Simulation summary

According to PBEsol, LaMgNi2Ga2 [No. 164] (pressure: 3 GPa) (remark: without LO-TO splitting) has a highest phonon wavenumber at q = 0 (without LO–TO splitting) of 317 cm⁻¹.
At the r2SCAN level, CaPdAlSi2 [No. 119] ((100)-plane biaxial strain: +3.6%) (remark: without LO-TO splitting) shows a highest phonon wavenumber at q = 0 (without LO–TO splitting) of 381 cm⁻¹.
At the LDA level, O (oxygen) [No. 136] (pressure: 3 GPa) (remark: without LO-TO splitting) shows a highest phonon wavenumber at q = 0 (without LO–TO splitting) of 1605 cm⁻¹.
According to PBEsol+D3(BJ), ordered Mg0.25Zn0.75Se [No. 6] (remark: without LO-TO splitting) has a highest phonon wavenumber at q = 0 (without LO–TO splitting) of 324 cm⁻¹.
According to r2SCAN, Mg2Sc2MoWO8 [C2/m] (at 10 GPa) (remark: not the ground state; without LO-TO splitting) has a highest phonon wavenumber at q = 0 (without LO–TO splitting) of 709 cm⁻¹.
According to GFN1-xTB (tight binding), PbTe2 [No. 140] (+4.5% shear deformation between [110] and [001]) (remark: without LO-TO splitting) has a highest phonon wavenumber at q = 0 (without LO–TO splitting) of 225 cm⁻¹.
At the r2SCAN level, VRuCoSi3 [No. 160] (pressure: 3 GPa) (remark: without LO-TO splitting) shows a highest phonon wavenumber at q = 0 (without LO–TO splitting) of 390 cm⁻¹.
At the vdW-DF-cx level, PtAlF6 [C2/m] (remark: without LO-TO splitting) shows a highest phonon wavenumber at q = 0 (without LO–TO splitting) of 652 cm⁻¹.
At the PBEsol level, C49 hafnium digermanide (-4.5% biaxial strain parallel to (010), zero out-of-plane strain) (remark: without LO-TO splitting) shows a highest phonon wavenumber at q = 0 (without LO–TO splitting) of 295 cm⁻¹.
At the LDA level, 3R-molybdenum disulfide [No. 160] (pressure: 4 GPa) (remark: without LO-TO splitting) shows a highest phonon wavenumber at q = 0 (without LO–TO splitting) of 475 cm⁻¹. Experimentally, MoS2 (P63/mmc) at ambient pressure has a highest zone-centre phonon of 470 cm⁻¹ (300 K, infrared reflectivity).
At the SevenNet-l3i5 (machine-learned potential) level, CsAgC2 [P4/mmm] (remark: without LO-TO splitting) shows a highest phonon wavenumber at q = 0 (without LO–TO splitting) of 2012 cm⁻¹. As measured, CsAgC2 (P42/mmc) has a highest zone-centre phonon of 1965 cm⁻¹ (powder, Raman).
According to PET-OMat-S (machine-learned potential), RbCdP [P63/mmc] (on the lattice of KCdP) (remark: without LO-TO splitting) has a highest phonon wavenumber at q = 0 (without LO–TO splitting) of 263 cm⁻¹.